DFT results

compound & symmetry & system & theory & result & expt. \\
\hline
ZrTi & Pmmn & - & PBEsol & mean atomic volume 20 Å^3/atom & - \\
Mo₂S₃Se & P3m1 & - & PBE+D3(BJ) & calculated maximum gap around the Fermi energy 0.682 eV; calculated energy gap between occupied and unoccupied states 0.682 eV & Mo2S3Se (alloy, P63/mmc): optical gap 1.79 eV (1 layer, photoluminescence) \\
Co & Fm-3m & neutral C interstitial, 27-atom cell, from the pure elements & PBEsol & E_f 0.4 eV & - \\
SnGeS₄ & P2/m & 2D form, 1 layer & r²SCAN+rVV10 & ionization potential 6.8 eV & - \\